First-principles data

Compound, Symmetry, System, Theory, Remark, Result, lab value
Ag3GeS4, Pmn21, "(110) surface, film 10.2 angstroms in thickness", r2SCAN, -, surface energy 0.20 J/m², -
PdTaTiHf, P4mm, -, WC, -, density of states within about 0.2 eV of the Fermi level 0.893 states/eV per atom; mean Fermi velocity 3.824 10⁵ m/s, -
WSSe, Pnnm, "sheet, 2 layers", r2SCAN+D3(BJ), -, electron affinity 3.75 eV, -
Ga2CuLiSe4, I-42m, "Te substitutional on Se (TeSe), Te doping level: 12.5%", HSE06, doubtful, change in volume per atom 3.041 %, -
InSc5YN7, Cm, "neutral N vacancy defect (VN) (site 6 of 7), relative to the pure elements, supercell of 28 atoms", r2SCAN, -, formation energy 2.57 eV, -
PdPt2Si4, R-3m, "Ag substitutional on Pt (AgPt), 1-in-8 replacement", r2SCAN, -, substitution energy 2.91 eV, -
Ga5N2PAs2, R3m, "Si substitutional on As (SiAs) (site 2 of 2), 1-in-8 replacement", MACE-MPA-0 (machine-learned potential), -, substitution energy 1.10 eV, -
AlGa2LaMg, I-4m2, "neutral Mg antisite on the Ga site (MgGa), relative to the pure elements, supercell of 25 atoms", r2SCAN, -, formation energy 1.13 eV, -
CoRuScP2, I-4m2, "(100) surface, film 5.7 angstroms in thickness", MS0, -, work function 4.42 eV, -
cadmium(II) telluride (CdTe), Pnma, -, SevenNet-0+D3(BJ) (machine-learned potential), doubtful: it relaxed to a cell whose proportions differ from the given one's by over 8%, formation energy -0.32 eV per atom, "CdTe (ZnS type, F-43m): formation enthalpy = -24.33 kcal/mol, or -0.5275 eV/atom (298 K)"
Cu4SrAs2, P42/mnm, "Mg substitutional on Cu (MgCu), 1-in-16 replacement", HSE06, -, substitution energy -0.61 eV, -
skutterudite Fe4EuP12, -, "Mn substitutional on Fe (MnFe), 1-in-8 replacement", r2SCAN, doubtful: it includes the strain energy of another functional's geometry, substitution energy 0.10 eV, -
SnCu2SrSb2, P-3m1, "neutral Sn antisite on the Sr site (SnSr), 24 atoms/cell", BEEF-vdW, doubtful, density of states within about 0.4 eV of the Fermi level 0.253 states/eV per atom, -
MgSc2SnO6, R3, "Ag substituting for Mg, 1 in 4", MS1, -, net spin moment of the cell 1 μB; largest spin moment on one atom 0.449 μB, -
Mg5ZnO6, P4/mmm, "neutral Zn-on-Mg antisite (site 3 of 3), 48-atom cell", HSE06, -, theoretical widest gap near the Fermi level 4.615 eV; theoretical gap between filled and empty levels 4.615 eV, -
Zr4C2O, C2/m, -, LDA, -, density of states within about 0.2 eV of the Fermi level 0.360 states/eV per atom, -
IrPt4Pd3, C2/m, "neutral Pd vacancy (next to 4 Pd and 8 Pt), 32-atom cell, from the pure elements", PET-MAD-S 1.6 (machine-learned potential), -, formation energy 1.21 eV, -
Rh6CaGe3Sb, P-6m2, "neutral Rh vacancy defect (VRh) (11-fold site), relative to the pure elements, supercell of 33 atoms", PET-OMat-S (machine-learned potential), -, formation energy 1.47 eV, -
Co2BaGe2, I4/mmm, "Zn substitutional on Co (ZnCo), Zn doping level: 10%", LDA, -, density of states within about 0.4 eV of the Fermi level 0.695 states/eV per atom, -
Co3IrZr2, R-3m, -, r2SCAN, -, lattice constant a 4.888 Å; lattice constant c 12.40 Å, -
ilmenite-type calcium metastannate, -, "Si substitutional on Sn (SiSn), 1-in-8 replacement", DD-r2SCANH, -, theoretical widest gap near the Fermi level 6.072 eV; theoretical gap between filled and empty levels 6.072 eV, "undoped CaSnO3 (R-3): band gap = 4.4 eV (powder, optical absorption)"
In2PtSc, Cmcm, -, HSE06, -, density of states within about 0.4 eV of the Fermi level 0.337 states/eV per atom, -
AlIn3N3As, Pm, "P substitutional on As (PAs), 1-in-4 replacement", r2SCAN+D3(BJ), "doubtful: the cells may differ in a second way, such as a distortion that only some of them made, so their differences needn't come from the stated change", density of states within about 0.4 eV of the Fermi level 0.052 states/eV per atom, -
WTaSSe3, P-3m1, "neutral S vacancy defect (VS), 36 atoms/cell", r2SCAN, -, density of states within about 0.4 eV of the Fermi level 0.355 states/eV per atom, -